r2SCAN gives cubic Hf3N4 (I-43d, #220) (-3% uniaxial deformation along [110]) a volume of 10.7 Å³ per atom. Experimentally, unstrained Hf3N4 (I-43d) has a volume of 10.75 Å³/atom (diffraction). HSE06 predicts that AlInGaBAs4 (Pm) has a volume of 21.6 Å³ per atom. PBEsol predicts that LiHIBr (Cm, #8) has a volume of 25.5 Å³ per atom. PET-OMat-S (machine-learned potential) gives Li4CuNBrCl (Imm2, #44) a volume of 16.7 Å³ per atom. SCAN+rVV10 predicts that BaTiO3 (R-3, #148) has a volume of 14.2 Å³ per atom. Measurements on BaTiO3 (R3m) find a volume of 12.84 Å³/atom (diffraction). r2SCAN gives Cs3F2Cl (P-3m1, #164) a volume of 31.6 Å³ per atom. HSE06 predicts that Nb2RuAl3 (R-3m) has a volume of 15.4 Å³ per atom. PBEsol predicts that Rb2PdTe2 (Immm, #71) has a volume of 34.3 Å³ per atom. HSE06 gives ordered Nb2BSn0.5Ge0.5 (P-6m2, #187) a volume of 15.5 Å³ per atom. r2SCAN gives TaTi4C5 (I4/m, #87) a volume of 10.3 Å³ per atom. GFN1-xTB (tight binding) predicts that ordered Sn0.25Ge0.375Si0.375 (Pm, #6) has a volume of 25.0 Å³ per atom. r²SCAN-L predicts that CdPtAl5 (P4/mmm, #123) has a volume of 17.6 Å³ per atom. vdW-DF3-opt2 gives AuPt (Pmmn, #59) a volume of 16.3 Å³ per atom. rev-vdW-DF2 predicts that Rb2CaBr2I2 (I4/mmm, #139) has a volume of 41.8 Å³ per atom. PBEsol predicts that AlBP2 (R3m, #160) has a volume of 15.8 Å³ per atom. HSE06 predicts that galena (PbS) (Fm-3m, #225) has a volume of 26.6 Å³ per atom. When it is measured, the volume is 25.91 Å³/atom (150 K, diffraction). PET-OMat-S (machine-learned potential) predicts that VIrSn (F-43m, #216) has a volume of 18.9 Å³ per atom. MACE-MPA-0 (machine-learned potential) predicts that ordered Al0.5Ga1.5SSe2 (Cm, #8) has a volume of 28.6 Å³ per atom. r2SCAN gives Ba3In2O6 (I4/mmm, #139) (+1% uniaxial deformation along [110]) a volume of 17.5 Å³ per atom. Measurements on unstrained Ba3In2O6 (I4/mmm) find a volume of 17.29 Å³/atom (diffraction). PBEsol predicts that HfMo3N4 (I4/mmm, #139) has a volume of 10.3 Å³ per atom. PBEsol gives NaBe4Sb3 (R-3m, #166) a volume of 19.9 Å³ per atom. PET-OMat-S (machine-learned potential) gives ordered Na0.5Li0.5InTe2 (I-4, #82) a volume of 37.1 Å³ per atom. r²SCAN+rVV10 predicts that GeTe (I4/m) has a volume of 34.3 Å³ per atom. Experiment gives GeTe (Fm-3m) a volume of 27.27 Å³/atom (diffraction). PET-MAD-S 1.6 (machine-learned potential) gives ScAl5N6 (P-4m2, #115) a volume of 11.1 Å³ per atom.